DFT results

crystal, symmetry, system, observed, method, remark, result
(11-20) ordered K0.5Na0.5I surface, R-3m, 4.7-Å-thick slab, -, LDA, -, calculated band-gap energy 3.97 eV
Ge2BiSbTe5, Cm, "(010) surface, 9.1 Å film", -, PBEsol, -, E_surf 0.27 J m⁻²
PtSTe, Cm, "As(Te) (site 2 of 3), 1/12 substitution", -, r2SCAN, -, electronic density of states near the Fermi level (within about 0.4 eV) 0.223 states/eV per atom
Ba2SrHfTi2O9, Cmmm, -, -, PBEsol+U, doubtful: the cell and its end members may not have kept one structure, ΔE_mix vs. Cmmm Ba2SrTi3O9 and Cmmm Ba2SrHf3O9 7.313 meV per atom
SnMoS4, Cm, "isolated sheet, 1-layer-thick film", -, LDA, doubtful: it includes the strain energy of another functional's geometry, E_form -0.39 eV per atom
(001) rock-salt potassium chloride surface, Fm-3m, 9.4-Å-thick slab, "surface energy 0.11 J/m² ((001) face, extrapolated to 0 K, cleavage or contact angle)", r2SCAN, doubtful: it includes the strain energy of another functional's geometry, E_surf 0.15 J m⁻²
ordered Ga0.5In0.5As0.75Sb0.25, Pmm2, -, -, PET-OMAD-S (machine-learned potential), -, VRH shear modulus G 26.35 GPa; E_Hill 67.91 GPa; ω_max(Γ) of the simulation cell 240.2 cm^-1; Poisson's ratio (Hill) 0.289; empirically estimated Vickers hardness 3.978 GPa; polycrystalline longitudinal sound velocity 4.002 km/s
orthorhombic palladium monosilicide, -, -, volume 14.51 Å³/atom (diffraction), r2SCAN, -, volume per atom 14.8 Å³/atom
cubic Laves phase CaAl2, -, "Sn(Al), 1/16 substitution", -, MACE-MPA-0 (machine-learned potential), -, substitution energy E_sub -0.12 eV
PdNb2S6, C2/m, "isolated sheet, 1-layer-thick film", -, PBE+D3(BJ), -, average nearest-neighbor distance 2.403 Å; thickness between the outermost atoms 3.690 Å; lattice parameter a 3.236 Å; unit-cell parameter b 18.03 Å
SiGe, Cm, "neutral Ge vacancy (site 1 of 5), 30-atom cell, Ge-rich", -, MACE-MPA-0 (machine-learned potential), -, formation enthalpy 2.13 eV
GeSi3O8, C2, "neutral Ge-on-Si antisite (site 1 of 2), 24-atom cell, from the pure elements", -, LDA, -, formation enthalpy 3.71 eV